Simulation summary

AgBiCsRb (Ama2) | PBEsol | volume: 40.4 Å³/atom
GaMgZn (P6_3/mmc) | LDA | volume: 16.5 Å³/atom
α-OPb, uniaxial [100] strain of -1% | rVV10 | volume: 20.8 Å³/atom; vs expt.: unstrained OPb (P4/nmm): volume = 19.88 Å³/atom (300 K, diffraction)
CsIBr (Cm), Cm order with 25% unlike pairs | PBEsol | volume: 49.6 Å³/atom
Ag3HfZr2 (I4/mmm) | PET-OMAD-S (machine-learned potential) | volume: 18.9 Å³/atom
MgAu2Ga (P63/mmc), +1% biaxial strain in the (11-20) plane | PET-OMat-S (machine-learned potential) | volume: 18.9 Å³/atom; vs expt.: unstrained MgAu2Ga (P63/mmc): volume = 17.91 Å³/atom (297 K, diffraction)
RuWO4 (Cmmm) | PET-OMAD-S (machine-learned potential) | volume: 10.8 Å³/atom
BiInSb2Te6 (C2), C2 configuration, 58% heteroatomic pairs | PET-OMAD-S (machine-learned potential) | volume: 31.0 Å³/atom
HfS8Zr3 (P-4m2) | MACE-MPA-0+D3(BJ) (machine-learned potential) | volume: 20.2 Å³/atom
Ag7Ni2 (I4/mmm), started as Immm | PBEsol | volume: 15.2 Å³/atom
Cd3Te5Zn2 (Cm), (100) biaxial strain, ε = -1.6% | bond-order (force field) | volume: 30.6 Å³/atom
Rh3Ru5 (P2/m), at 4 GPa | r2SCAN | volume: 13.5 Å³/atom
C4NbSi3 (R3m) | SevenNet-l3i5 (machine-learned potential) | volume: 11.4 Å³/atom
AsGa4NP2 (P3m1) | PBEsol | volume: 18.4 Å³/atom
ScPdNS (P4/mmm) | PET-OMat-S (machine-learned potential) | volume: 14.3 Å³/atom
AlKTe2 (P4_2/m), (001) biaxial strain, ε = -1.5% | PBEsol | volume: 44.9 Å³/atom